Simulation summary

Crystal & Symmetry & System & Theory & Remark & Result & observed \\
\hline
In₂Al₄As₅Sb & P3m1 & under an applied pressure of 2 GPa & B3PW91 & - & theoretical smallest direct gap 1.606 eV & - \\
POI₃ & Pmn2₁ & +0.5% [001] uniaxial strain & r2SCAN+D3(BJ) & - & theoretical smallest direct gap 2.389 eV & - \\
MgGa₂GeO₆ & R3̄ & - & HSE06 & - & theoretical smallest direct gap 5.532 eV; median energy of the optical transitions 12.74 eV & - \\
C₂₄H₁₀F₂₄N₁₀Co₂ & P1̄ & - & DD-r2SCANH & - & theoretical smallest direct gap 6.431 eV & - \\
N & P6₃/mmc & biaxially strained by -1% in the (0001) plane & HSE06+D3 & - & theoretical smallest direct gap 9.301 eV & N2 (Pa-3): optical gap 8.5 eV (film, 6 K, VUV absorption) \\
Sc₂LiAgSe₄ & Ima2 & - & HSE06 & - & theoretical smallest direct gap 1.551 eV; hole mass (harmonic mean over directions) 0.588 m_e & - \\
brannerite-type ZnV₂O₆ & - & biaxially strained by +1.5% in the (010) plane & r2SCAN0 & - & theoretical smallest direct gap 4.719 eV & unstrained ZnV2O6 (C2/m): smallest direct gap 2.6 eV (powder, diffuse reflectance) \\
Y₂ScInN₄ & Pmm2 & - & HSEsol & - & theoretical smallest direct gap 1.765 eV & - \\
C5H7N11O6 & P-1 & at 1 GPa & DD-r2SCANH & - & theoretical smallest direct gap 4.382 eV & - \\
Au₄AlGa₃Te₈ & P1 & fixed Ag₄AlGa₃Te₈ cell & HSE06 & - & theoretical smallest direct gap 1.090 eV & - \\
C₁₁H₁₂FIN₄O₃ & P1 & - & rVV10 & doubtful: the cell isn't fully relaxed & theoretical smallest direct gap 2.922 eV & - \\
TiGeO₄ & I4̄ & - & PBEsol & - & theoretical smallest direct gap 4.345 eV & - \\
Cs3MoO3H3 & R3 & -1% uniaxial strain along [1-100] & HSE06 & - & theoretical smallest direct gap 4.165 eV; energy relative to the unstrained cell 0.235 meV/atom; uniaxial stress, positive in tension -0.291 GPa & - \\
MgCd₂Zn₄Te₇ & R3m & - & HSE06 & - & theoretical smallest direct gap 1.779 eV & - \\
Bi₃S₃O₂ & I4/mmm & under an applied pressure of 2 GPa & GW (G0W0 from HSE06) & - & theoretical smallest direct gap 0.879 eV & - \\
C₁₀H₂F₂O₂S₂ & C2/c & - & HSE06+D3 & - & theoretical smallest direct gap 1.961 eV; hole mass (harmonic mean over directions) 4.780 m_e & - \\